triclinic C14H18Br2At2N2 (P-1, No. 2), at 1.5 GPa | GGA-PBEsol | volume 11.1 Å³/atom
orthorhombic Ag3 Cu1 Li1 Zn4 (Imm2, No. 44), +1% biaxial strain in the (010) plane | HISS | volume 15.4 Å³/atom
orthorhombic Al3 In1 P4 (Amm2, No. 38), -2% biaxial strain in the (100) plane | OFR2 | volume 21.0 Å³/atom
monoclinic Al5 Mn2 Ta1 Ti1 (Cm, No. 8) | r²SCAN | volume 14.3 Å³/atom
Cu2Ga2Sn (P-3m1) | PET-OMat-S (machine-learned potential) | volume 18.2 Å³/atom
tetragonal copper zinc tin selenide (I-42m, No. 121) | vdW-DF-cx | volume 23.8 Å³/atom; vs experimental value: volume 22.93 Å³/atom (diffraction)
tetragonal Co1 Ni5 Pd1 Pt1 (P4/mmm, No. 123), +0.5% uniaxial strain along [110] | SevenNet-l3i5 (machine-learned potential) | volume 12.2 Å³/atom
orthorhombic Bi1 P1 Sr2 Zn1 (Cmc21, No. 36), at 2 GPa | PET-MAD-S 1.6+D3(BJ) (machine-learned potential) | volume 27.1 Å³/atom